Calculations on Cs2NaSbO4 (space group I-4) (at 1.5 GPa) with DFT-PBEsol yield an atomic volume of 20 A^3/atom.
Calculations on CaAgBi2 (space group P4/nmm, tetragonal) with PET-MAD-S 1.6 (machine-learned potential) yield a softest optical mode frequency at q = 0 (negative if unstable) of 21.99 cm⁻¹.
With DFT (r2SCAN), we obtain for MgCdTe2 (space group P-4m2, tetragonal) an atomic volume of 35 A^3/atom.
Calculations on Sn5STe4 (space group R-3m, rhombohedral) with MACE-MPA-0 (machine-learned potential) yield an incompressibility of 40 GPa.
Calculations on hexagonal close-packed Al (ε = +1.6% along [0001], all other strain components zero) with EAM (force field) yield a total energy per atom referenced to zero strain of 1.039 meV atom⁻¹ and an applied uniaxial stress (σ > 0 for tension) of 1.288 GPa.
In the lab, C10H22Cl4Se2Sn (C2/c) at ambient pressure shows a volume of 11.67 Å³/atom (120 K, diffraction). Calculations on C10H22Cl4Se2Sn (space group C2/c, monoclinic) (under 0.5 GPa pressure) with r2SCAN+D3(BJ) yield an atomic volume of 11 A^3/atom.
With hybrid DFT (HSE06), we obtain for Ge4SeTe3 (space group Cm, monoclinic) (+3.6% [010]/[001] shear strain) a computed minimum direct energy gap of 0.657 eV, a total energy per atom referenced to zero strain of 5.556 meV atom⁻¹ and a shearing stress (τ) of 1.812 GPa.
With SevenNet-0+D3(BJ) (machine-learned potential), we obtain for Hf2N2Se (space group P-3m1, trigonal) a formation energy from the elements of -1.8 eV per atom.
As measured, ZnAg (Pm-3m) has a volume of 15.72 Å³/atom (diffraction). Calculations on ZnAg (space group Fd-3m, cubic) with PET-MAD-S 1.6 (machine-learned potential) yield an atomic volume of 16 A^3/atom.
With MACE-MPA-0 (machine-learned potential), we obtain for Sc5Ni (space group P63/mmc, hexagonal) an elastic modulus C44 of 5.92 GPa, a Poisson's ratio (Voigt–Reuss–Hill average) of 0.369, a polycrystalline longitudinal elastic wave velocity v_l of 4.256 km/s, a v_t (polycrystal) of 1.940 km/s and a Debye temperature derived from elastic moduli of 233.2 K.
Calculations on Fe2Pt2MnNi2 (space group C2/m, monoclinic) with DFT-PBEsol yield a formation energy from the elements of -0.1 eV per atom.
With hybrid DFT (HSE06), we obtain for AgAlGeO4 (space group I-4, tetragonal) ((001)-plane biaxial strain: +1.2%) a computed minimum direct energy gap of 2.545 eV.
With OFR2, we obtain for Cu3InSnBi (space group R3) (remark: doubtful) a DOS near E_F (about ±0.2 eV) of 0.459 states/eV per atom.
With LAK, we obtain for C10H10Ru (space group Pnma, orthorhombic) a directionally averaged hole effective mass (harmonic mean) of 4.965 m_e.
With r2SCAN+D3(BJ), we obtain for YClAt2 (space group R3m) an atomic volume of 36 A^3/atom.
Calculations on C2N4O4Te3 (space group C2/c, monoclinic) (under 3 GPa pressure) with r2SCAN+D3(BJ) yield a computed VBM–CBM gap of 0.4 eV.
With DFT-PBEsol, we obtain for NaIn2Br3 (space group Immm, orthorhombic) (remark: without LO-TO splitting) a top zone-centre optical mode of 147 cm⁻¹.
Calculations on Rh4CuAl3 (space group Pmmm, orthorhombic) (under 1.5 GPa pressure) with vdW-DF-cx yield a DOS near E_F (about ±0.2 eV) of 0.415 states/eV per atom.
With PET-OMAD-S (machine-learned potential), we obtain for Mg3MoN3 (space group Cmcm, orthorhombic) a G_VRH of 70.85 GPa, a VRH Young's modulus of 178.2 GPa, a Poisson's ratio (Voigt–Reuss–Hill average) of 0.258, a polycrystalline longitudinal elastic wave velocity v_l of 7.177 km/s, a v_t (polycrystal) of 4.100 km/s and a Debye temperature derived from elastic moduli of 594.6 K.
Calculations on Li4OBr2 (space group I4/mmm, tetragonal) ((110)-plane biaxial strain: +2%) with r2SCANh yield a computed minimum direct energy gap of 6.203 eV.
Calculations on SnSe (space group P21/m, monoclinic) ([100] axis strained uniaxially by -3%) with vdW-DF-C09 yield an electron effective mass m* of 0.20 m_e.
Calculations on CsCdSbP2 (space group C2/m) with PET-MAD-S 1.6 (machine-learned potential) yield a softest optical mode frequency at q = 0 (negative if unstable) of 43.94 cm⁻¹.
With HSE06+D3, we obtain for SiHBr3 (space group P63, hexagonal) (remark: without LO-TO splitting) a top zone-centre optical mode of 2310 cm⁻¹.
Calculations on Ti3Co4Ag (space group R-3m, rhombohedral) with DFT (r2SCAN) yield a ρ of 7.883 g/cm3, a nearest-neighbor distance averaged over all atoms of 2.453 Å, a cell parameter a of 4.163 Å, a cell length c of 20.51 Å and an average distance from the Ag site to its 14 nearest neighbors of 2.747 Å.
Calculations on Ti2NbMn3 (space group P4/mmm, tetragonal) with DFT-PBEsol yield an atomic volume of 13 A^3/atom.
Calculations on HfNb3Mo3Al (space group R3) with MACE-MPA-0 (machine-learned potential) yield an atomic volume of 17 A^3/atom.
Calculations on Ti2Nb2CrN5 (space group R3m, rhombohedral) with MACE-MPA-0 (machine-learned potential) yield a G_VRH of 117.4 GPa, a VRH Young's modulus of 308.4 GPa, a highest zone-center phonon frequency of the computed cell of 556.3 cm⁻¹, a total energy with respect to the R-3m configuration with 29% unlike-atom pairs of 13.76 meV atom⁻¹, a Poisson's ratio (Voigt–Reuss–Hill average) of 0.313 and a polycrystalline longitudinal elastic wave velocity v_l of 7.982 km/s.
With hybrid DFT (HSE06), we obtain for YRh2GaPb (space group P4/nmm) (remark: doubtful: it relaxed to a cell whose proportions differ from the given one's by over 8%) a formation energy from the elements of -0.7 eV per atom.
With EAM (force field), we obtain for Co5PtPdNi3 (space group Amm2) a G_VRH of 60.44 GPa, a VRH Young's modulus of 163.1 GPa, a Poisson's ratio (Voigt–Reuss–Hill average) of 0.350, a polycrystalline longitudinal elastic wave velocity v_l of 4.893 km/s, a v_t (polycrystal) of 2.353 km/s and a Debye temperature derived from elastic moduli of 346.5 K.
Calculations on Ti2N2S (space group Cmc21, orthorhombic) ([001] axis strained uniaxially by -2%) with DFT (r2SCAN) yield an ε(0) of 14.
As measured, C (Fd-3m) has a volume of 5.67 Å³/atom (293 K, diffraction). Calculations on M-carbon (C) (space group C2/m) with DFT (r2SCAN) yield an atomic volume of 6 A^3/atom.
With WC, we obtain for AgCuCdSiSe4 (space group I-4, tetragonal) an atomic volume of 23 A^3/atom.